crystal; space group; case; functional; theoretical widest band gap in the vicinity of the Fermi level [eV]; theoretical energy gap between occupied and unoccupied states [eV]; experiment
Pb2AlNbO6; #123; -; PBE; 0.934; 0.934; -
alpha-cristobalite SiO2; #96; substitutional B on the Si site (BSi), B doping level: 12.5%; PBEsol; 5.369; 0.174; undoped SiO2 (phase not stated): band gap = 9.0 eV (indirect)
PbSiO3; #221; -; LAK; 2.445; 2.445; -
Ca2PbO4; #55; neutral vacant Pb site (VPb), 28-atom supercell; SCAN; 0.763; 0.311; Ca2PbO4 (Pbam): optical gap = 2.94 eV (from a Tauc plot, at an unstated temperature, by diffuse reflectance, on a powder)
ordered Mg0.25Zn0.75S; #156; -; HSE06@PBE; 3.309; 3.309; Mg0.25Zn0.75S (alloy, P63mc): band gap = 3.95 eV (film, 300 K, optical transmission)
Sr2HfO4; Pbam; -; HSE06@PBE; 5.095; 5.095; -
rhombohedral Sb2Te3; #166; -; HSE06; 0.531; 0.531; band gap = 0.3 eV (rhombohedral)
1T-HfS2; #164; substitutional La on the Hf site (LaHf), on 1 of 9 sublattice sites; r2SCAN+rVV10; 1.438; 0.000; undoped HfS2 (CdI2-type layered hexagonal, P-3m1): band gap = 2.01 eV (single crystal, 300 K, optical absorption)